Calculated properties

Task: estimate the PET-MAD-S 1.6 (machine-learned potential) result for rhombohedral lithium tantalum niobium oxide (Li2TaNbO6) in R3, #146 (1/1 superlattice).
Answer: volume 10.5 A^3/atom

Task: estimate the EAM (force field) result for Co in Fm-3m.
Answer: volume 11.2 A^3/atom
Experimentally, Co (Fm-3m) has a volume of 11.17 Å³/atom (diffraction).

Task: estimate the MACE-MPA-0 (machine-learned potential) result for trigonal cadmium mercury zinc telluride (CdHgZn2Te4) in P3m1, #156 (2/2 superlattice).
Answer: volume 33.2 A^3/atom

Task: estimate the PET-OMAD-S (machine-learned potential) result for orthorhombic platinum palladium germanide (PtPdGe2) in Pmc21, #26.
Answer: volume 16.0 A^3/atom

Q: What does AM05 give for trigonal MnNiSeTe in P3m1, #156?
A: The volume is 17.5 A^3/atom.

Q: What does PBE give for CoNiSi2Ge2 in P4/mmm (2 + 2 superlattice)?
A: The volume is 14.2 A^3/atom.

Q: What does MACE-MPA-0 (machine-learned potential) give for tetragonal potassium lanthanum ruthenium oxide (KLaRu2O6) in P4/mmm, #123?
A: The volume is 12.8 A^3/atom.

Q: What does LDA give for rhombohedral yttrium indium nitride (YInN2) in R-3m, #166?
A: The volume is 13.0 A^3/atom.

Task: estimate the PET-MAD-S 1.6 (machine-learned potential) result for trigonal Cd3HgS2Te2 in P3m1, #156.
Answer: volume 30.2 A^3/atom

Q: What does LDA give for rock-salt AlAs in Fm-3m?
A: The volume is 17.6 A^3/atom.
Experimentally, AlAs (F-43m) has a volume of 22.67 Å³/atom (diffraction).

Task: estimate the PBEsol result for fluorite CeO2.
Answer: volume 13.2 A^3/atom
Experimentally, it has a volume of 13.19 Å³/atom (295 K, diffraction).

Q: What does PBEsol give for tetragonal nickel ruthenium silicide (NiRuSi4) in P4/nmm, #129 (2/2 superlattice)?
A: The volume is 13.9 A^3/atom.